Computed values

| Crystal | Space group | Case | Theory | Remark | Result | lab value |
|---|---|---|---|---|---|---|
| ZnGaPS | R3m | - | GW (G₀W₀@PBE) | - | calculated E_g (direct) 2.804 eV | - |
| monoclinic Sc5InN6 | P2/m | - | PET-MAD-S 1.6 (machine-learned potential) | without LO-TO splitting | highest Γ-point phonon frequency 655 cm⁻¹ | - |
| NbSi4CGe4 | R3m | - | r2SCAN+rVV10 | doubtful: it includes the strain energy of another functional's geometry | E_form 0.34 eV per atom | - |
| ScAlO3 | R3c | +3% biaxial strain in the (0001) plane | DFT (PBEsol) | - | calculated band-gap energy 4.33 eV | - |
| orthorhombic Al4GeSiS10 | Pmn21 | -0.8% biaxial strain in the (001) plane | PET-OMat-S (machine-learned potential) | - | E_strained − E_unstrained 0.898 meV/atom; average of the two in-plane principal stresses (tension taken as positive) -0.819 GPa | - |
| monoclinic ZrRuGe2Si2 | C2 | - | DFT (PBEsol) | - | volumetric mass density 7.226 g/cm3; mean distance to the closest neighbouring atom 2.630 Å; lattice parameter a 4.821 Å; lattice parameter b 8.371 Å; c 5.082 Å; β (conventional cell) 118.1 ° | - |
| trigonal HgZn3S4 | P3m1 | +0.75% biaxial strain in the (0001) plane | DFT (PBE) | - | directionally averaged hole effective mass (harmonic mean) 0.407 m_0; E_strained − E_unstrained 0.810 meV/atom; average of the two in-plane principal stresses (tension taken as positive) 0.873 GPa | - |
| tetragonal disodium disilicate | P4/mmm | - | MACE-MPA-0+D3(BJ) (machine-learned potential) | - | volume 9.7 Å³ per atom | Na2Si2O5 (P21/c): volume = 12.80 Å³/atom (diffraction) |